DFT results

GGA-PBEsol gives SiGe5N8 in I-4 a bulk modulus of 205 GPa.
GGA-PBEsol predicts that FeTeS in Pmn21 has a bulk modulus of 133 GPa.
GFN1-xTB (tight binding) gives ZrSi4GeN8 in I-4 (remark: doubtful: the cell is unstable against strain in DFT) a bulk modulus of 178 GPa.
MACE-MPA-0 (machine-learned potential) gives FeCo2Pt in Pmmm a bulk modulus of 189 GPa.
EAM (force field) predicts that W4TaMo3 in Pm has a bulk modulus of 262 GPa.
GGA-PBE gives NaCuCl2 in P3m1 a bulk modulus of 27 GPa.
PET-MAD-S 1.6 (machine-learned potential) gives Ga5PN3As in Cm a bulk modulus of 122 GPa.
PET-OMat-S (machine-learned potential) predicts that Sc2Hf2CuAg3 in I4mm has a bulk modulus of 92 GPa.
MACE-MPA-0+D3(BJ) (machine-learned potential) predicts that SnSiC2 in P3m1 has a bulk modulus of 175 GPa.
PET-OMat-S (machine-learned potential) predicts that MgCd2ZnS4 in I-4 has a bulk modulus of 57 GPa.
r²SCAN gives InGaAlP3 in Imm2 a bulk modulus of 81 GPa.
MACE-MPA-0+D3(BJ) (machine-learned potential) predicts that LaLu5ScAlO12 in Cm has a bulk modulus of 138 GPa.
revPBE+D3 gives sodium phosphide in Immm a bulk modulus of 21 GPa. In the lab, Na3P (hexagonal Na3As-type, P63/mmc) shows a bulk modulus of 26.5 GPa (powder, 300 K, XRD pressure-volume data).
MEAM (force field) gives MnFe2Co in P4mm a bulk modulus of 178 GPa.
SevenNet-0+D3(BJ) (machine-learned potential) gives AlInI6O18 in P3 a bulk modulus of 31 GPa.
rigid-ion Morse (force field) predicts that GeSiO4 in Cmmm has a bulk modulus of 295 GPa.
Stillinger-Weber (force field) gives Cd4ZnHgTe6 in Pm a bulk modulus of 44 GPa.
GGA-PBEsol gives Ir3Pd in Pm-3m a bulk modulus of 339 GPa.
GGA-PBEsol gives MgHg3SO3 in P3m1 a bulk modulus of 81 GPa.
SevenNet-l3i5 (machine-learned potential) predicts that ZrTiAl2Sb2 in F222 has a bulk modulus of 116 GPa.
MACE-MPA-0 (machine-learned potential) gives Ca2TiRuO6 in P4/mmm a bulk modulus of 177 GPa.
PET-OMat-S (machine-learned potential) gives Sc4AsP3 in Pm-3m a bulk modulus of 93 GPa.
SevenNet-l3i5 (machine-learned potential) predicts that Sr2HfTiO6 in P4mm has a bulk modulus of 139 GPa.
MACE-MPA-0 (machine-learned potential) predicts that NbMoCo4 in F-43m has a bulk modulus of 212 GPa.
PET-OMAD-S (machine-learned potential) predicts that Sc4InAlGa2N8 in P2/m has a bulk modulus of 180 GPa.
PET-MAD-S 1.6 (machine-learned potential) predicts that PdAuPb8 in C222 has a bulk modulus of 41 GPa.
PET-OMat-S (machine-learned potential) predicts that AuCu2AsSeS3 in Cm has a bulk modulus of 64 GPa.
GGA-PBEsol gives Ag4SeTe in Pc a bulk modulus of 72 GPa.
GFN1-xTB (tight binding) predicts that In3Al2AsP4 in Cm has a bulk modulus of 66 GPa.
revPBE+D3(BJ) gives Au2CuSn3 in P-31m a bulk modulus of 91 GPa.
MACE-MPA-0 (machine-learned potential) predicts that InGaBi2 in P3m1 has a bulk modulus of 34 GPa.
r2SCAN+D3(BJ) gives AlIn2GaN4 in P-42m a bulk modulus of 172 GPa.